{"formula": "SrRu2As2", "sg": "I4/mmm", "case": "(100) surface, 6.2 Å film", "xc": "DFT (PBEsol)", "mean nearest-neighbour (NN) spacing [Å]": 2.555, "geometric slab thickness excluding atomic radii [Å]": 4.328, "shortest nearest-neighbor distance [Å]": 2.343}
{"formula": "YScInN3", "sg": "P3m1", "case": "neutral N interstitial, 24-atom cell, from the pure elements", "xc": "DFT (PBE)", "remark": "doubtful: it includes the strain energy of another functional's geometry", "formation enthalpy [eV]": 3.3}
{"formula": "alpha-molybdenum ditelluride", "case": "freestanding sheet, 2 ML", "xc": "PBE0@PBE", "calculated electronic band gap [eV]": 2.0, "observed": "MoTe2 (P63/mmc): optical gap 1.1 eV (monolayer, direct)"}
{"formula": "hexagonal Cr2SbTe", "sg": "P-6m2, no. 187", "xc": "DFT-LDA", "net magnetization [μB per atom]": 1.4}
{"formula": "NiS2", "sg": "Pnma", "case": "(001) surface, 5.5 Å film", "xc": "DFT (PBE)", "DOS within ~0.2 eV of E_F [states/eV per atom]": 0.644}
{"formula": "lautite (CuAsS)", "case": "(100) slab, thickness t = 11.2 Å", "xc": "PBE+D3", "remark": "doubtful: it includes the strain energy of another functional's geometry", "surface energy σ [J m⁻²]": 0.7}
{"formula": "orthorhombic ordered Cd0.25Mg0.75Se0.25Te0.75", "sg": "Pmm2, no. 25", "xc": "DFT (PBEsol)", "a [Å]": 4.489, "b [Å]": 8.997, "length of lattice vector c [Å]": 6.302}
{"formula": "rhombohedral Zn2PI", "sg": "R3m, no. 160", "xc": "PBE+D3(BJ)", "elastic tensor component C13 [GPa]": 9.74, "elastic tensor component C33 [GPa]": 44.13, "elastic tensor component C44 [GPa]": 3.13}
{"formula": "K2NiF4-type barium orthoplumbate(001) surface", "case": "thickness t = 13.3 Å", "xc": "SevenNet-l3i5 (machine-learned potential)", "surface energy σ [J m⁻²]": 0.5}
{"formula": "half-Heusler TiCoSb", "sg": "F-43m", "case": "(110) surface, 6.2 Å film", "xc": "DFT (r2SCAN)", "E_vac − E_VBM [eV]": 4.3}
{"formula": "CsCl-type ScCd", "xc": "DFT (PBE)", "remark": "doubtful: it includes the strain energy of another functional's geometry", "ΔE_f [eV/atom]": -0.3}
{"formula": "rhombohedral ordered AlP0.5As0.5(11-20) surface", "sg": "R3m, no. 160", "case": "thickness t = 5.9 Å", "xc": "PBE+D3(BJ)", "calculated electronic band gap [eV]": 0.3}
{"formula": "trigonal MoSTe", "sg": "P-3m1, no. 164", "case": "neutral point defect v(Mo) (next to 6 S), 36-atom host supercell", "xc": "PBE+D3(BJ)", "mean outward relaxation of the nearest neighbours around the defect [Å]": 0.203, "largest host-atom relaxation distance [Å]": 0.418}
{"formula": "monoclinic ordered W0.5Mo0.5Si2(100) surface", "sg": "C2/m, no. 12", "case": "thickness t = 15.6 Å", "xc": "DFT (PBE)", "remark": "doubtful: it includes the strain energy of another functional's geometry", "surface energy σ [J m⁻²]": 2.5}
{"formula": "YAl2", "sg": "Fd-3m", "case": "Sn substituting for Al, 1 in 16", "xc": "revTPSS", "remark": "doubtful: it includes the strain energy of another functional's geometry", "ΔE_sub [eV]": -0.2}
{"formula": "rhombohedral ordered Sc0.5Ga0.5N", "sg": "R-3m, no. 166", "xc": "DFT (PBE)", "a [Å]": 3.142, "length of lattice vector c [Å]": 14.95}
{"formula": "monoclinic ordered Sr0.5Ca0.5Zn2P2(010) surface", "sg": "C2/m, no. 12", "case": "thickness t = 8.0 Å", "xc": "r2SCAN+D3(BJ)-ATM", "E_vac − E_VBM [eV]": 4.2}
{"formula": "Mo2SSe2Te", "sg": "P21/m", "case": "sheet, 1 layer", "xc": "DFT (PBE)", "remark": "doubtful", "electron affinity χ [eV]": 3.7}
{"formula": "omega-phase titanium(11-20) surface", "case": "thickness t = 9.0 Å", "xc": "PW91", "workfunction [eV]": 3.7, "observed": "Ti (P63/mmc): work function 4.09 eV (thermionic emission)"}
{"formula": "orthorhombic Rb3AuGe4", "sg": "Pmmn, no. 59", "xc": "DFT (PBEsol)", "a [Å]": 6.816, "b [Å]": 12.42, "length of lattice vector c [Å]": 6.090, "theoretical density [g/cm^3]": 4.792, "mean nearest-neighbour (NN) spacing [Å]": 2.883, "average nearest-neighbor distance around Rb (CN = 12) [Å]": 3.751, "observed": "a = 6.894, b = 12.421, c = 6.107 Å (diffraction, on the paper's own axes)"}
{"formula": "tetragonal ordered In0.5Al0.5Sb", "sg": "I-42d, no. 122", "case": "point defect Sn(Sb), 1 of 16 replaced", "xc": "hybrid DFT (HSE06)", "largest local spin magnetic moment μ_spin [μ_B]": 0.070}
{"formula": "θ-alumina(100) surface", "case": "thickness t = 11.5 Å", "xc": "HSE06@PBE", "E_vac − E_VBM [eV]": 8.3}
{"formula": "hexagonal zinc telluride", "sg": "P6422, no. 181", "case": "point defect Bi(Te), 16.7% Bi doping", "xc": "DFT (PBE)", "calculated E_LUMO − E_HOMO [eV]": 0.000}
{"formula": "SiS2-type beryllium bromide", "xc": "r2SCAN+D3(BJ)", "calculated widest DOS gap near the Fermi level E_F [eV]": 5.946, "calculated E_LUMO − E_HOMO [eV]": 5.946}